Within EAM (force field), PtCu [C2] (-2.4% biaxial strain in the (100) plane) is found to have an E_strain of 15.14 meV per atom and a ⟨σ∥⟩ (tension positive) of -8.261 GPa.
zircon-type ScPO4 (+1.6% uniaxial strain along [100]) was studied in DFT-HSE06, where its computed E_gap equals 6.6 eV. Experimentally, unstrained ScPO4 (I41/amd) has an optical gap of 7.5 eV (powder, exciton peak in VUV luminescence excitation spectrum).